DFT results

When SiO2 in P6222 (+2% biaxial strain in the (10-10) plane, other dimensions held) is calculated with HSE06@PBE, the calculated min. direct gap is 7.519 eV. In the lab, unstrained SiO2 (P42/mnm) shows an optical gap of 8.75 eV (single crystal, 290 K, optical absorption threshold).
When Sn2BiTaO6 in Pmm2, No. 25 is calculated with rVV10, the CBM effective mass is 0.59 mₑ.
We ran DFT-LDA on fct iron platinum (+1% (001) biaxial strain) (remark: without LO-TO splitting) and found that its highest Γ-point phonon frequency is 238 1/cm.
When B2 AlIr is calculated with CHGNet 0.3.0 (machine-learned potential), the longitudinal wave velocity of the polycrystalline aggregate is 4.771 km s⁻¹, the polycrystalline shear wave velocity is 2.103 km s⁻¹ and the Debye temperature Θ_D from the average sound velocity is 295.2 K.
When BiAlO3 in R-3c, No. 167 is calculated with MACE-MPA-0 (machine-learned potential), the average volume per atom is 11.2 A^3/atom.
When corundum-type indium sulfide is calculated with DFT (PBEsol), the unit-cell parameter a is 6.574 Å, the lattice constant c is 17.61 Å, the D_calc is 4.925 g/cc and the mean NN distance is 2.558 Å. Experimentally, it has a = 6.561, c = 17.57 Å (diffraction). Experimentally, In2S3 (I41/amd) has a density of 4.63 g/cm³.
We ran Stillinger-Weber (force field) on ordered Cd0.2Zn0.8S0.2Se0.8 in R3m, No. 160 (uniaxial strain ∥ [0001]: -1.5%) and found that its average volume per atom is 23.0 A^3/atom.
When AlZr2NbO8 in I-4, No. 82 is calculated with GLLB-SC, the calculated min. direct gap is 5.606 eV.
When Cd3Zn5 in Pmm2 is calculated with r2SCAN meta-GGA, the density of states N(E) averaged over approximately E_F ± 0.2 eV is 0.236 states/eV per atom.
When Ti3CN2 in Immm is calculated with SCAN, the calculated bandgap is 0.00 eV.
When ordered Ba0.5Sr0.5TaO3 in P4/mmm, No. 123 (ε = +1.6% along [100], all other strain components zero) is calculated with PET-MAD-S 1.6 (machine-learned potential), the E_strained − E_unstrained is 3.780 meV/atom and the uniaxial tensile stress (negative in compression) is 5.564 GPa.
We ran WC on PdNi2 in P63/mmc, No. 194 and found that its calculated bandgap is 0.00 eV.
We ran GFN1-xTB (tight binding) on Si2CGe in P3m1, No. 156 (-1% (0001) biaxial strain) and found that its density of states N(E) averaged over approximately E_F ± 0.4 eV is 0.146 states/eV per atom.
When Cd3Ga2SnO8 in Cm (+2% biaxial strain in the (100) plane, other dimensions held) is calculated with PBE+D3(BJ) (remark: doubtful: the gap is so narrow that the bands may be inverted), the hole effective mass (harmonic mean over directions) is 4.250 mₑ.
We ran r2SCAN meta-GGA on BaPd2P2 in P4/mmm, No. 123 and found that its density of states N(E) averaged over approximately E_F ± 0.2 eV is 0.234 states/eV per atom.
We ran DFT (PBE) on aluminum sulfide in R-3c, No. 167 (+1% (0001) biaxial strain) (remark: without LO-TO splitting) and found that its highest Γ-point phonon frequency is 387 1/cm.